Calculated properties

PbMg2SeTe2 in Cm | GGA-PBEsol | volume per atom 34.2 Å³/atom
K6AgAuO2 in P-6m2, hexagonal | AM05 | volume per atom 31.7 Å³/atom
FeCo2AlC in P4/mmm, tetragonal | MACE-MPA-0 (machine-learned potential) | volume per atom 10.4 Å³/atom
CuAgGaBO4 in I-4, tetragonal | MACE-MPA-0 (machine-learned potential) | volume per atom 10.8 Å³/atom
LaPtSn in P-6m2, -3.6% biaxial strain in the (11-20) plane | HSEsol | volume per atom 23.3 Å³/atom [expt.: unstrained LaPtSn (Pnma): volume 23.63 Å³/atom (diffraction)]
H3SBr in R3m, rhombohedral, [1-100] axis strained uniaxially by +3% | BEEF-vdW (remark: doubtful: it relaxed to a cell whose proportions differ from the given one's by over 8%) | volume per atom 17.9 Å³/atom
GaAl2As3 in P3m1, +1.6% biaxial strain in the (11-20) plane | LDA | volume per atom 22.9 Å³/atom
Pd3Ag2AuO6 in P2/m, monoclinic | LDA | volume per atom 13.0 Å³/atom
Ag2ZnSiSSe3 in Cm, monoclinic | GGA-PBEsol | volume per atom 22.6 Å³/atom
Cd2SiO4 in P-3m1, trigonal | PET-OMAD-S (machine-learned potential) | volume per atom 13.2 Å³/atom
CoB2O4 in C2/c, monoclinic | r²SCAN (remark: not the ground state) | volume per atom 7.7 Å³/atom
NaSnH in Ama2 | HSE | volume per atom 22.0 Å³/atom